* SnSiO4 in P-6m2: r²SCAN calculated density 2.626 g cm⁻³, mean distance to the closest neighbouring atom 1.681 Å, a-axis length 5.735 Å, cell parameter along the c axis 9.359 Å, ⟨d⟩ from the Sn site to its 4 NNs 1.904 Å
* Al2CdSe2Te2 in C2, No. 5, (001) plane strained biaxially by +3%: LAK calculated VBM–CBM gap 2.2 eV
* Al5Cu3Pt2 in P4/mmm, No. 123, (001) plane strained biaxially by +1.5%: GGA-PBE a-axis length 3.190 Å, cell parameter along the c axis 13.92 Å, calculated density 8.390 g cm⁻³, mean distance to the closest neighbouring atom 2.635 Å, minimum first-shell distance around Pt 2.645 Å, first-shell Pt bond distance (max.) 3.190 Å
* WReSe2Te2 in P-6m2, No. 187: r2SCAN+rVV10 (remark: doubtful: it includes the strain energy of another functional's geometry) formation energy -0.1 eV per atom
* calcite-type manganese carbonate: GGA-PBE incompressibility 97 GPa; vs measured: bulk modulus 114 GPa (rhodochrosite)
* W3GeV5 in Fmm2: GGA-PBE formation energy 0.0 eV per atom
* MoWS4, nanosheet, uniaxial strain of +2% in the sheet plane, transverse to the shortest primitive vector: LDA E_vac − E_CBM 4.4 eV
* Ba2SnZrO6 in P4/mmm: r²SCAN calculated direct gap E_g,dir 3.317 eV; vs measured: BaZr0.5Sn0.5O3 (alloy, Pm-3m): band gap 4.2 eV (UV-vis diffuse reflectance at room temperature)
* HfZrO4 in P21/c, No. 14, [001] axis strained uniaxially by -0.75%: MACE-MPA-0+D3(BJ) (machine-learned potential) cell volume per atom 13 Å³/atom
* Cu2TaYSi4 in P4mm, No. 99, (110) plane strained biaxially by +1.6%: GGA-PBE cell volume per atom 16 Å³/atom
* Co7Ge2Si2 in P3m1, No. 156, (10-10) plane strained biaxially by +2%: LDA near-Fermi-level density of states (DOS, window half-width ≈ 0.4 eV) 1.095 states/eV per atom, electron spin polarization in an energy window around E_F -11.57 %, maximum atom-resolved spin moment 0.476 Bohr magnetons, E_strain 8.340 meV atom⁻¹, direction-averaged in-plane stress σ_ip (positive for tension) 5.941 GPa
* tetragonal tungsten disilicide in I4/mmm, No. 139, biaxially strained by +2% in the (001) plane, cell otherwise fixed: revTPSS calculated VBM–CBM gap 0.0 eV; vs measured: WSi2 (hexagonal, P6222): band gap 0.4 eV (film, thermal gap from intrinsic region above 800 K, metastable phase, sheet resistivity vs temperature)
* ScGeSbTe4 in I-4m2, No. 119: PET-OMAD-S (machine-learned potential) cell volume per atom 29 Å³/atom
* Cr4Tl13Si4 in Imm2: GGA-PBE formation energy 0.3 eV per atom
* rhombohedral potassium iodate in R3m, No. 160, optimized starting from the rhombohedral R3 phase: r²SCAN (remark: doubtful) formation energy -1.1 eV per atom; vs measured: KIO3 (P1): formation enthalpy -501.4 kJ/mol (298 K)
* B1 zirconium nitride: PW91 near-Fermi-level density of states (DOS, window half-width ≈ 0.2 eV) 0.343 states/eV per atom